DFT results

Ta on the Cr site (site 1 of 2) in Cr$_{3}$Mn$_{3}$O$_{8}$ (chromium manganese oxide) [C2/m] (1 in 6) was studied in HISS (remark: not the ground state), where its computed widest DOS gap near the Fermi level E$_{F}$ equals 2.658 eV, its computed E$_{LUMO}$ − E$_{HOMO}$ equals 2.658 eV, its total magnetic moment per cell equals 45 μB and its largest single-site spin moment (m$_{max}$) equals 4.383 μB.
Br on the S site (next to 1 Pd and 2 Sn) in PdSnS$_{4}$ (palladium tin sulfide) [C2/m] (1 in 36) was studied in HSE06+D3(BJ) (remark: doubtful), where its computed widest DOS gap near the Fermi level E$_{F}$ equals 1.032 eV.
A neutral Mg-on-Al antisite defect in Mg$_{2}$GaAl$_{3}$O$_{8}$ (magnesium gallium aluminum oxide) [R3m] (56-atom cell) was studied in HSE, where its computed widest DOS gap near the Fermi level E$_{F}$ equals 4.943 eV, its computed E$_{LUMO}$ − E$_{HOMO}$ equals 0.458 eV, its total magnetic moment per cell equals 1 μB and its largest single-site spin moment (m$_{max}$) equals 0.227 μB.
Within EV93, K$_{2}$SrBe$_{2}$F$_{8}$ (potassium strontium beryllium fluoride) [R$\bar{3}$m] is found to have a computed widest DOS gap near the Fermi level E$_{F}$ of 8.300 eV and a computed E$_{LUMO}$ − E$_{HOMO}$ of 8.300 eV.
Within HSE, Sn substituting for Sc in ScInN2 [Pmc21] (1 in 8) is found to have a computed widest DOS gap near the Fermi level E$_{F}$ of 2.445 eV and a computed E$_{LUMO}$ − E$_{HOMO}$ of 0.000 eV.
LiZn$_{2}$AlO$_{4}$ (lithium zinc aluminum oxide) [I$\bar{4}$2m] was studied in PBE0, where its computed widest DOS gap near the Fermi level E$_{F}$ equals 5.070 eV and its computed E$_{LUMO}$ − E$_{HOMO}$ equals 5.070 eV.
Within HSE, a neutral O interstitial in indium titanate (In$_{2}$TiO$_{5}$) [Cmcm] (48-atom cell) is found to have a computed widest DOS gap near the Fermi level E$_{F}$ of 4.258 eV and a computed E$_{LUMO}$ − E$_{HOMO}$ of 4.258 eV.
Within HSE, Nb$_{2}$Co$_{2}$GaBi intermetallic [I$\bar{4}$2d] is found to have a computed widest DOS gap near the Fermi level E$_{F}$ of 1.323 eV and a computed E$_{LUMO}$ − E$_{HOMO}$ of 1.323 eV.
Mg$_{2}$ZnN$_{2}$ (magnesium zinc nitride) [C2/m] was studied in r2SCAN+rVV10, where its computed widest DOS gap near the Fermi level E$_{F}$ equals 1.024 eV and its computed E$_{LUMO}$ − E$_{HOMO}$ equals 1.024 eV.
As measured, undoped LiNbO3 (trigonal, R3c) has a band gap of 4.0 eV. Se on the Nb site in ilmenite-type lithium metaniobate (1 in 8) was studied in DD-r2SCANH (remark: doubtful), where its computed widest DOS gap near the Fermi level E$_{F}$ equals 2.541 eV.
Within HSE, SnGeSi6 [Pmm2] is found to have a computed widest DOS gap near the Fermi level E$_{F}$ of 0.806 eV and a computed E$_{LUMO}$ − E$_{HOMO}$ of 0.806 eV.
In$_{3}$GaTeS$_{3}$ [Pm] was studied in LDA, where its computed widest DOS gap near the Fermi level E$_{F}$ equals 0.991 eV and its computed E$_{LUMO}$ − E$_{HOMO}$ equals 0.991 eV.
Experiment gives SrP2 (P21/c) a band gap of 1.3 eV (UV-vis spectroscopy). Within r2SCAN-L, SrP$_{2}$ (strontium phosphide) [P2$_{1}$/c] is found to have a computed widest DOS gap near the Fermi level E$_{F}$ of 1.017 eV and a computed E$_{LUMO}$ − E$_{HOMO}$ of 1.017 eV.
Within HSE, a neutral O monovacancy in manganomanganic oxide (Mn$_{3}$O$_{4}$) [I4$_{1}$/a] (28-atom cell) is found to have a computed widest DOS gap near the Fermi level E$_{F}$ of 1.326 eV, a computed E$_{LUMO}$ − E$_{HOMO}$ of 1.326 eV, a total magnetic moment per cell of 12 μB and a largest single-site spin moment (m$_{max}$) of 4.588 μB.
A neutral Mn interstitial in RbMnO$_{6}$I [P312] (27-atom cell) was studied in HSE, where its computed widest DOS gap near the Fermi level E$_{F}$ equals 2.437 eV, its computed E$_{LUMO}$ − E$_{HOMO}$ equals 2.437 eV, its total magnetic moment per cell equals 16 μB and its largest single-site spin moment (m$_{max}$) equals 4.581 μB.
In experiments on SiO2 (phase not stated), the band gap is 9.0 eV (indirect). silicon(IV) oxide (SiO$_{2}$) [P1] was studied in GGA-PBEsol, where its computed widest DOS gap near the Fermi level E$_{F}$ equals 5.762 eV and its computed E$_{LUMO}$ − E$_{HOMO}$ equals 5.762 eV.
Within N12, Lu$_{4}$Zr$_{3}$O$_{12}$ (lutetium zirconium oxide) [P$\bar{1}$] is found to have a computed widest DOS gap near the Fermi level E$_{F}$ of 4.233 eV and a computed E$_{LUMO}$ − E$_{HOMO}$ of 4.233 eV.
Within HSE12, S substituting for O (site 1 of 4) in HfVO4 [C2/m] (1 in 24) is found to have a computed widest DOS gap near the Fermi level E$_{F}$ of 3.595 eV, a computed E$_{LUMO}$ − E$_{HOMO}$ of 3.595 eV, a total magnetic moment per cell of 6 μB and a largest single-site spin moment (m$_{max}$) of 0.802 μB.
O on the F site (5-fold site) in dipotassium hexafluorozirconate (K$_{2}$ZrF$_{6}$) [C2/c] (1 in 24) was studied in revM06, where its computed widest DOS gap near the Fermi level E$_{F}$ equals 6.296 eV, its computed E$_{LUMO}$ − E$_{HOMO}$ equals 6.296 eV, its total magnetic moment per cell equals 1 μB and its largest single-site spin moment (m$_{max}$) equals 0.761 μB.
Within HSE, Sn on the Ga site in CsGaH$_{4}$ (cesium gallium hydride) [Pnma] (12.5% Sn) is found to have a computed widest DOS gap near the Fermi level E$_{F}$ of 2.663 eV, a computed E$_{LUMO}$ − E$_{HOMO}$ of 1.635 eV, a total magnetic moment per cell of 1 μB and a largest single-site spin moment (m$_{max}$) of 0.212 μB.
Se on the O site (site 3 of 3) in Te$_{2}$O$_{3}$F$_{2}$ [P$\bar{1}$] (1 in 12) was studied in rVV10, where its computed widest DOS gap near the Fermi level E$_{F}$ equals 2.320 eV and its computed E$_{LUMO}$ − E$_{HOMO}$ equals 2.320 eV.
When ScVO4 (I41/amd) is measured, the optical gap is 3.49 eV (77 K, lowest band of the luminescence excitation spectrum). Within WC, zircon scandium orthovanadate is found to have a computed widest DOS gap near the Fermi level E$_{F}$ of 2.617 eV and a computed E$_{LUMO}$ − E$_{HOMO}$ of 2.617 eV.
Within HSE06+D3(BJ), Ge substituting for P in AuPSe4 [P-1] (1 in 6) is found to have a computed widest DOS gap near the Fermi level E$_{F}$ of 1.300 eV and a computed E$_{LUMO}$ − E$_{HOMO}$ of 0.000 eV.
A neutral Ba monovacancy (site 1 of 2) in BaH$_{2}$At [Cm] (32-atom cell) was studied in HSE (remark: doubtful: it relaxed to a cell whose proportions differ from the given one's by over 8%), where its computed widest DOS gap near the Fermi level E$_{F}$ equals 4.030 eV and its computed E$_{LUMO}$ − E$_{HOMO}$ equals 0.000 eV.